DFT results

Crystal, Space group, System, Theory, Remark, Result, experiment
Cu2Pt3Fe4, "C2/m, #12", -, BEEF-vdW, -, density of states within about 0.4 eV of the Fermi level 0.745 states/eV per atom; spin polarisation near the Fermi level -52.44 %; largest spin moment on one atom 2.799 μB, -
Cr3Si-type SnMo3, -, "point defect Ge_Mo, 1 in 24", r²SCAN+D3(BJ)-ATM, -, substitution energy 1.58 eV, -
(10-11)-oriented TiSrO3 surface, "R-3, #148", 17.8 Å film, r²SCAN+D3(BJ), -, ionization potential 4.65 eV, "TiSrO3 (cubic perovskite, Pm-3m): ionisation energy = 7.5 eV ((001) face, photoelectron spectroscopy)"
CaLa2Ni2, Cmmm, -, DFT (PBEsol), -, formation energy -0.23 eV/atom, -
ZnAuNi2, "P4/mmm, #123", "point defect V_Ni[0], 32-atom cell, from the pure elements", DFT (PBEsol), -, formation energy 0.83 eV, -
Ga5Al7, C2/m, "neutral Ga-on-Al antisite (next to 7 Al and 5 Ga), 36-atom cell, Al-rich", DFT (r2SCAN), -, formation energy -0.08 eV, -
(11-20)-oriented Ga2Ni2ScLa surface, "P-3m1, #164", 8.5 Å film, PET-OMat-S (machine-learned potential), -, surface energy 1.26 J/m2, -
Cu2BaGeS4, "P3_121, #152", "point defect H_i[0], 24-atom cell, from the pure elements", DFT (PBEsol), -, formation energy 1.06 eV, -
(10-11)-oriented Zn2Pt3 surface, "R-3m, #166", 9.7 Å film, hybrid DFT (HSE06), doubtful: it includes the strain energy of another functional's geometry, surface energy 1.70 J/m2, -
Co2NiO4, "I4_1/amd, #141", -, hybrid DFT (HSE06), -, largest spin moment on one atom 1.712 μB, -
Hf4O, -, "film with its surfaces parallel to the (010) planes, about 14 Å thick, with Ti for the outermost Hf", HSE12s, -, largest spin moment on one atom 1.191 μB, -
La4O, "R-3m, #166", -, HSE12s, -, density of states within about 0.4 eV of the Fermi level 0.866 states/eV per atom, -